V2CoGa in P4/mmm by r²SCAN+rVV10 → electronic DOS in a window of about ±0.4 eV centered on the Fermi energy 1.039 states/eV per atom
ZrPd2Zn2 in P4/mbm, (100) surface, 11.0 Å film by r²SCAN+SOC → E_vac − E_F 4.47 eV
Mg2Zn4S3Se3 in Cm by DD-RSH-CAM → computed width of the largest electronic gap close to E_F 3.424 eV, computed HOMO-LUMO gap 3.424 eV
NiCo2Ge2 in Pmma, substitutional As impurity at the Ge site (9-fold site), 1-in-12 replacement by HSE06 (remark: doubtful: it includes the strain energy of another functional's geometry) → substitution energy 0.17 eV
Sr4PtPd5P6 in Immm, neutral interstitial P, supercell size: 32 atoms by r2SCAN → largest host-atom relaxation distance 0.611 Å
Rb2NiSb2 in Cmcm, (100) surface, 14.7 Å film by PBEsol+U (remark: doubtful: it includes the strain energy of another functional's geometry) → surface energy γ 0.22 J/m²
Ba3Ta2TiO9 in P-3m1 by HISS → electronic DOS in a window of about ±0.4 eV centered on the Fermi energy 0.206 states/eV per atom
Sc4SbS2 in P2_1/m, neutral vacancy on the Sb sublattice, 28-atom supercell, referenced to the pure elements by r2SCAN → defect formation enthalpy ΔH_f 3.56 eV
BaSrSbI in R3m by PBEsol → directional harmonic mean hole mass ⟨1/m_h*⟩⁻¹ 0.517 m0
In2Sn5(100) surface in Immm, t_film = 5.0 Å by PBEsol (remark: doubtful: the cell's symmetry or starting geometry may have kept it from a lower structure) → surface energy γ 0.44 J/m²
CsTlO2(11-20) surface in R-3m, t_film = 3.5 Å by r2SCAN → ionisation energy 4.31 eV
InAs, substitutional C impurity at the As site, 1-in-16 replacement by HSE06 → computed width of the largest electronic gap close to E_F 0.377 eV, computed HOMO-LUMO gap 0.000 eV [measured: InAs (F-43m): band gap = 0.42 eV (at 2 K, by photoluminescence, on a single crystal)]
IrRh2Pt in R-3m by r²SCAN+SOC → electronic DOS in a window of about ±0.2 eV centered on the Fermi energy 1.240 states/eV per atom, average band velocity magnitude at E_F 4.385 10⁵ m/s
FeCo2(001) surface in C2/m, t_film = 7.9 Å by SOGGA → E_vac − E_F 4.31 eV
VNiGa2 in P4/mmm by HSE06 → computed E_gap 0.00 eV
YPt2Pd3(0001) surface in R-3m, t_film = 7.0 Å by PBEsol → surface energy γ 1.63 J/m²
Sr2Au2Al(100) surface in Fdd2, t_film = 5.4 Å by LDA → electronic DOS in a window of about ±0.2 eV centered on the Fermi energy 0.801 states/eV per atom
WMo3Se4Te4 in Cm, sheet, 1 layer by r²SCAN+D3(BJ)-ATM (remark: doubtful) → ionisation energy 5.66 eV
HfCuZn(10-10) surface in P-62m, t_film = 5.8 Å by BLYP (remark: doubtful: it includes the strain energy of another functional's geometry) → surface energy γ 1.90 J/m²
MgHfZn11 in P-1, substitutional Cd impurity at the Zn site (site 5 of 7), 1-in-22 replacement by PET-OMat-S (machine-learned potential) → substitution energy 0.34 eV
filled skutterudite Co4SnSb12 by r²SCAN+rVV10 → electronic DOS in a window of about ±0.4 eV centered on the Fermi energy 0.314 states/eV per atom
NbWGe2Si2(100) surface in C2/m, t_film = 16.3 Å by r2SCAN → electronic DOS in a window of about ±0.2 eV centered on the Fermi energy 0.419 states/eV per atom
Ba3Cu2O6(101) surface in I4/mmm, t_film = 7.7 Å by r2SCAN (remark: doubtful: it includes the strain energy of another functional's geometry) → surface energy γ 0.71 J/m²
CdHg2S2Se(010) surface in Cmc2_1, t_film = 10.9 Å by SG4 (remark: doubtful: it includes the strain energy of another functional's geometry) → surface energy γ 0.19 J/m²